GaTaO4 (I-4m2)
functional: vdW-DF-cx
computed band gap: 2.50 eV
experimental value: GaTaO4 (P2/c): band gap = 4.61 eV (powder, diffuse reflectance)

CdBeSeTe (P3m1), (11-20) surface, 12.5 Å film
functional: r²SCAN+rVV10
ionization energy: 5.74 eV

ordered Sn₀.₂₅Si₁.₂₅Ge₀.₅C (P3m1), substitutional arsenic on the carbon site (site 4 of 4), 1/12 substitution
functional: DFT-PBE
lattice constant a: 3.470 Å
lattice constant c: 17.49 Å
mean distance from the doped site to its 4 nearest neighbours: 2.395 Å
change in volume per atom: 4.617 %

cobalt metal (Co) (Fm3̄m), (110) surface, film 3.7 angstroms in thickness
functional: DFT-PBEsol
mean distance to the nearest neighbour: 2.302 Å
distance between the film's outermost nuclei: 2.253 Å
shortest distance between two atoms: 2.253 Å

ordered In₀.₅Ga₀.₅Se₀.₅Te₀.₅ (R3m), two-dimensional crystal, N = 2 layers
functional: SCAN
remark: doubtful
electron affinity: 4.90 eV

AuCuF₆Mg₂ (Fm3̄m)
functional: DFT-PBEsol
density of states within about 0.4 eV of the Fermi level: 1.189 states/eV per atom

CuPt-ordered GaAlAs2 (R3m)
functional: DFT (r2SCAN)
computed band gap: 1.35 eV

CdI2-type anhydrous magnesium chloride, two-dimensional crystal, N = 4 layers
functional: r²SCAN+D3(BJ)
electron affinity: 1.86 eV